DFT results

- Sb2O3 (Pccn), (001) surface, 10.8 Å film: HSE calculated Eg (direct) 3.062 eV; vs experiment: Sb2O3 (Pccn): optical gap = 3.32 eV (taking the transition as direct, at an unstated temperature, by diffuse reflectance, on a powder)
- In (Im-3m), (001) surface, 9.5 Å film: r²SCAN (remark: doubtful: it includes the strain energy of another functional's geometry) specific surface energy 0.38 J m⁻²; vs experiment: In (I4/mmm): mean surface energy = 0.63 J/m² (generally measured just below the melting point)